Computed values

Calculations on Ti2PtSi2 (Immm) with HSE06 yield a computed electronic band gap of 0.00 eV.
With HSE06, we obtain for LiAgAl2Se4 (I-42m) (+1.8% shear strain between [110] and [001]) a computed Eg^dir of 2.599 eV.
Calculations on trigonal cadmium mercury zinc telluride CdHgZn6Te8 (P3m1) with Stillinger-Weber (force field) yield a bulk elastic modulus of 50 GPa.
With HISS, we obtain for tetragonal NbHfCN (I-4m2) a computed electronic band gap of 0.00 eV.
Calculations on triclinic Pt10SiGe (P-1) with PET-OMAD-S (machine-learned potential) (remark: doubtful: it relaxed to a cell whose proportions differ from the given one's by over 8%) yield a Voigt–Reuss–Hill shear modulus of 55.41 GPa, a Hill-averaged Young's modulus of 154.2 GPa, a highest Gamma-point phonon wavenumber of the calculated cell of 348.2 1/cm, a ΔE_mix vs. C2/m Pt5Ge and C2/m Pt5Si of 1.911 meV atom⁻¹, a Poisson's ratio (Hill) of 0.392 and a vL (polycrystal) of 4.042 km/s.
Calculations on hexagonal molybdenum niobium nitride MoNb5N6 (P-6m2) with HLE17 yield an electronic DOS in a window of about ±0.4 eV centered on the Fermi energy of 0.319 states/eV per atom.
Calculations on orthorhombic Ni-Al compound Ni5Al (Cmmm) ([001] axis strained uniaxially by -3%) with r²SCAN (remark: without LO-TO splitting) yield a top zone-centre optical mode of 353 1/cm.
With PBEsol, we obtain for tetragonal LuGeTe (P4/nmm) an elastic constant C33 of 104.1 GPa, an elastic constant C44 of 36.96 GPa, an unscreened plasma energy averaged over polarisation directions of 5.445 eV, a basal-plane Drude plasma energy ħω_p of 6.163 eV, a c-axis unscreened plasma energy of 3.603 eV and a direction-averaged resistivity scaling figure of merit (ρ0λ) of 13.11 10⁻¹⁶ Ω m².
With N12, we obtain for B-V2O5 (C2/c) an atomic volume of 10.2 Å3/atom. Experiment gives V2O5 (Pmmn) a volume of 12.80 Å³/atom (292 K, diffraction).
Calculations on Ti3S (R-3c) with rev-vdW-DF2 yield an electronic DOS in a window of about ±0.2 eV centered on the Fermi energy of 1.057 states/eV per atom.
Calculations on tetragonal strontium platinum phosphide SrPt3P (I4mm) with rev-vdW-DF2 yield an electronic DOS in a window of about ±0.2 eV centered on the Fermi energy of 0.693 states/eV per atom.
With PBEsol+D3(BJ), we obtain for tetragonal BaZn4Ge2Si (P4/mmm) a computed electronic band gap of 0.00 eV.